First-principles data

DFT (PBEsol) gives TiPt7Si5Ge3 (space group Pm) a ΔHf of -0.6 eV atom⁻¹. DFT (PBE) gives SrHfPt2 (space group Amm2) (remark: doubtful: it includes the strain energy of another functional's geometry) a ΔHf of -0.7 eV atom⁻¹. PET-OMAD-S+D3(BJ) (machine-learned potential) predicts that Ca2RbAsSe (space group I-4m2, No. 119) has a ΔHf of -1.0 eV atom⁻¹. DFT (LDA) predicts that WS3 (space group Pm-3m) has a ΔHf of -0.2 eV atom⁻¹. DFT (PBEsol) predicts that NaCl-type LuS has a ΔHf of -2.0 eV atom⁻¹. In the lab, it shows a formation enthalpy of -416.6 kJ/mol (powder, 298 K, Knudsen effusion mass spectrometry with Gibbs-Duhem integration). PET-MAD-S 1.6 (machine-learned potential) predicts that AlGaInSb3 (space group P3m1, No. 156) has a ΔHf of -0.2 eV atom⁻¹. SCAN gives Si2CGe (space group R3m, No. 160) (remark: doubtful: it includes the strain energy of another functional's geometry) a ΔHf of 0.4 eV atom⁻¹. PET-OMAD-S (machine-learned potential) gives Hf5SiN8 (space group F-43m) a ΔHf of -1.6 eV atom⁻¹. DFT (PBEsol) predicts that Heusler SnNiCu2 has a ΔHf of 0.0 eV atom⁻¹. Experimentally, SnNiCu2 (alloy, Fm-3m) has a formation enthalpy of -56.39 kJ/mol (298 K, tin solution drop calorimetry). DFT (r2SCAN) gives Ti2AlC MAX phase (space group P63/mmc) a ΔHf of -0.8 eV atom⁻¹. SevenNet-l3i5 (machine-learned potential) predicts that TaTiSi4 (space group Amm2, No. 38) has a ΔHf of -0.5 eV atom⁻¹. DFT (r2SCAN) gives Ca3GeS (space group Pm-3m, No. 221) a ΔHf of -1.1 eV atom⁻¹.